DFT results

At the r²SCAN level, EuIr3P (space group I4mm) shows a mean atomic volume of 17 Å3/atom.
Experiment gives CdS (F-43m) a volume of 24.81 Å³/atom (diffraction). According to GGA-PBE, CdS (cadmium(II) sulfide) (space group Cmcm) has a mean atomic volume of 26 Å3/atom.
At the r²SCAN fit to orders, Monte Carlo level, MnFe2Se4 (space group I222) (transition: Néel) shows a Néel temperature TN from a fit to the energies of magnetic orderings of 642 K.
According to r²SCAN, SrFe2Al9 (space group P6/mmm) has a formation enthalpy of -0.2 eV/atom.
At the r²SCAN level, SmRh6Be2In (space group Fm-3m) shows a mean atomic volume of 15 Å3/atom.
At the r²SCAN level, BaLaNiO4 (space group I4mm) shows a mass of O2 liberated in step 1 per unit mass of starting material of 2.0 %.
According to r²SCAN+U, FeUO4 (iron monouranate) (space group I4_1/amd) has a maximum local magnetic moment of 3.72 μ_B, a magnetic polarization J of 0.00 T and an energy gain of the FM state over the most stable alternative spin configuration of -22 meV per magnetic atom.
At the HSE level, CsGaO2 (space group Fd-3m) shows a calculated minimum direct band gap of 4.78 eV, a density of 5.21 g/cm3 and an energy above the convex hull of competing phases of 51 meV atom⁻¹.
According to r²SCAN, Na2FeIO6 (space group P21/c) has a formation enthalpy of -1.2 eV/atom.
According to r²SCAN, palmierite-type potassium strontium sulfate has a mean atomic volume of 14 Å3/atom.
According to r²SCAN, LuAcS3 (space group Pnma) has a density of 6.90 g/cm3, an energy above the convex hull of competing phases of 32 meV atom⁻¹ and a cohesive energy (E_coh) of 5.79 eV/atom.
According to r²SCAN, KMoSn3 (space group Pm-3m) has a formation enthalpy of 0.1 eV/atom.